Computed values

GaNi4Sc in Cmmm, orthorhombic by r2SCAN → calculated band gap 0.00 eV
RbIn2ClBr2 in I4/mmm by HSE06 → calculated band gap 2.53 eV
AgGe2SiP4 in Fmm2, orthorhombic by r2SCAN → calculated band gap 0.00 eV
Ag2CuC3N3S3 in Cm, monoclinic, ε_biax = +2.4% in the (001) plane by HSE06 → calculated band gap 3.20 eV
Ca2Cd2AsS2Cl in Imm2 by r2SCANh → calculated band gap 1.38 eV
CuIrW2 in Cmmm, orthorhombic by rSCAN → calculated band gap 0.00 eV
Pt4Ta in I4/m, tetragonal by HSE06 → calculated band gap 0.00 eV
Zn2Hg2CdSe5 in R3m, rhombohedral, ε_biax = +2.4% in the (0001) plane by HSE06 → calculated band gap 0.79 eV
TiSe in P-6m2, hexagonal by WC → calculated band gap 0.00 eV
PtSi in P4/nmm by MS2 → calculated band gap 0.00 eV; vs experiment: PtSi (B31, Pnma): band gap 0 eV (a metal, no gap)
BeGaB in F-43m by HISS (remark: doubtful) → calculated band gap 0.29 eV
Sr2CN2BrI in Cm, monoclinic, lattice fixed to that of Ba2CN2BrI by DD-r2SCANH → calculated band gap 6.02 eV
PdRaBr6 in R-3m, rhombohedral, lattice fixed to that of RaPdCl6 by HSE06 → calculated band gap 0.61 eV
AlB4N5 in I-4m2, tetragonal, uniaxially strained by +2% along [110] by HSE06 → calculated band gap 4.55 eV
SnSSe in I41md, +0.5% uniaxial strain along [110] by BLYP → calculated band gap 0.66 eV; vs experiment: SnSSe (alloy, P-3m1): band gap 1.59 eV (nanostructure, diffuse reflectance)
ZnCdAs2P2 in P1 by DD-RSH-CAM → calculated band gap 1.34 eV